{"compound": "monoclinic lithium orthovanadate (Li3VO4)", "space_group": "P2/c", "method": "HSE06", "average electron effective mass [mₑ]": 3.04}
{"compound": "O'3-sodium nickel oxide", "space_group": "C2/m", "system": "+1.5% biaxial strain in the (001) plane, other dimensions held", "method": "LDA", "DOS within ~0.2 eV of EF [states/eV per atom]": 0.358, "average Fermi velocity [10⁵ m/s]": 1.432, "spin polarisation in the vicinity of the Fermi level [%]": 91.79, "highest spin moment of any atom [Bohr magnetons]": 0.689, "strain energy [meV atom⁻¹]": 4.914, "average in-plane stress (tensile positive) [GPa]": 5.467, "measured": "unstrained NaNiO2 (monoclinic Jahn-Teller distorted layered structure, C2/m): ordered moment 1 μB (powder, for Ni, neutron diffraction)"}
{"compound": "rhombohedral CdInBiTe", "space_group": "R3m", "method": "LDA", "GH [GPa]": 16.02, "Hill Young's modulus EH [GPa]": 42.98, "elastic stiffness constant C11 [GPa]": 69.53, "elastic stiffness constant C12 [GPa]": 34.84, "elastic stiffness constant C13 [GPa]": 30.30, "elastic stiffness constant C33 [GPa]": 75.90}
{"compound": "tetragonal Lu2NbVO8", "space_group": "I-4m2", "method": "r2SCAN", "cell volume per atom [A^3/atom]": 13}
{"compound": "orthorhombic PtCo2PdNi4", "space_group": "Pmmm", "system": "+1% uniaxial strain along [100]", "method": "MS-PBEl", "remark": "doubtful: the cells may be in different spin or electronic states, so their differences needn't come from the stated change", "DOS within ~0.2 eV of EF [states/eV per atom]": 0.926, "spin polarisation in the vicinity of the Fermi level [%]": -69.48, "highest spin moment of any atom [Bohr magnetons]": 2.037}
{"compound": "trigonal Na2LiCoH6", "space_group": "P-3m1", "method": "r2SCANh", "calculated band gap [eV]": 3.6}
{"compound": "hexagonal YRu2Zn3", "space_group": "P6/mmm", "method": "r2SCAN+rVV10", "DOS within ~0.2 eV of EF [states/eV per atom]": 0.677}
{"compound": "Al3PAsSb", "space_group": "P3m1", "method": "PBEsol+D3(BJ)", "average electron effective mass [mₑ]": 0.32}
{"compound": "tetragonal TaAu6Ni", "space_group": "P4/mmm", "method": "PET-OMat-S (machine-learned potential)", "cell volume per atom [A^3/atom]": 17}
{"compound": "tetragonal MgSc2Ir", "space_group": "P4/mmm", "method": "HSE06", "cell volume per atom [A^3/atom]": 21}
{"compound": "orthorhombic Mo4Co2NiRu", "space_group": "Pmm2", "method": "r2SCAN", "mass per unit volume [g/cc]": 10.37, "average nearest-neighbor distance [Å]": 2.595, "unit cell dimension a [Å]": 2.678, "b lattice parameter [Å]": 4.275, "cell parameter along the c axis [Å]": 18.51, "mean distance d_avg of the 12 nearest atoms from the Ru site [Å]": 2.675}
{"compound": "hexagonal U2Ni3Al", "space_group": "P63/mmc", "system": "+1.6% uniaxial strain along [11-20]", "method": "PBEsol", "unit cell dimension a [Å]": 5.144, "cell parameter along the c axis [Å]": 7.592, "mass per unit volume [g/cc]": 12.83, "average nearest-neighbor distance [Å]": 2.505, "shortest U nearest-neighbour distance [Å]": 2.627, "d_max from U to its first coordination shell [Å]": 3.241}